{"formula": "ordered LaAg2In0.5Ga0.5", "sg": "R-3m", "xc": "DFT-PBE", "average volume per atom [Å³ per atom]": 23.4}
{"formula": "half-Heusler MgAuSn", "sg": "F-43m", "xc": "DFT (LDA)", "average volume per atom [Å³ per atom]": 21.3, "experimental value": "volume = 21.95 Å³/atom (diffraction)"}
{"formula": "Li2SnF6", "sg": "P-31m", "case": "+1% uniaxial strain along [11-20]", "xc": "SevenNet-0 (machine-learned potential)", "average volume per atom [Å³ per atom]": 11.4}
{"formula": "HfNSi", "sg": "Cmmm", "xc": "PET-OMat-S (machine-learned potential)", "average volume per atom [Å³ per atom]": 13.9}
{"formula": "W2TeO9", "sg": "Imma", "case": "Imma order with 67% unlike pairs", "xc": "PET-OMat-S (machine-learned potential)", "average volume per atom [Å³ per atom]": 15.4}
{"formula": "SSeSn", "sg": "Cm", "case": "(001) in-plane biaxial strain of -1%", "xc": "r2SCAN+D3(BJ)", "average volume per atom [Å³ per atom]": 24.4}
{"formula": "tungsten trisulphide", "sg": "P4/nmm", "xc": "DFT-PBEsol", "average volume per atom [Å³ per atom]": 29.1}
{"formula": "AgCo3", "sg": "P-6m2", "xc": "DFT-PBEsol", "average volume per atom [Å³ per atom]": 12.0}
{"formula": "As3MoTaW", "sg": "Amm2", "xc": "PET-MAD-S 1.6 (machine-learned potential)", "average volume per atom [Å³ per atom]": 16.6}
{"formula": "magnesium silicide", "sg": "Fm-3m", "xc": "DFT (LDA)", "average volume per atom [Å³ per atom]": 20.8, "experimental value": "volume = 21.22 Å³/atom (diffraction)"}
{"formula": "Ga3AlO6", "sg": "R32", "case": "R32 order with 38% unlike pairs", "xc": "MACE-MPA-0 (machine-learned potential)", "average volume per atom [Å³ per atom]": 9.6}
{"formula": "W4TaSi7", "sg": "Amm2", "case": "at 4 GPa", "xc": "DFT-r2SCAN", "average volume per atom [Å³ per atom]": 13.9}